Computed values

Q: What does DFT (LDA) give for ordered WGe0.25Si1.75 [Amm2] (external pressure of 4 GPa)?
A: The density of states within about 0.4 eV of the Fermi level is 0.134 states/eV per atom.

Task: estimate the rev-vdW-DF2 result for MnTe2 [Pa-3].
Answer: density of states within about 0.4 eV of the Fermi level 0.837 states/eV per atom, spin polarisation near the Fermi level -32.56 % and largest spin moment on one atom 3.181 μB
In experiments on it, the ordered moment is 4.28 μB (for Mn, 4 K, neutron diffraction).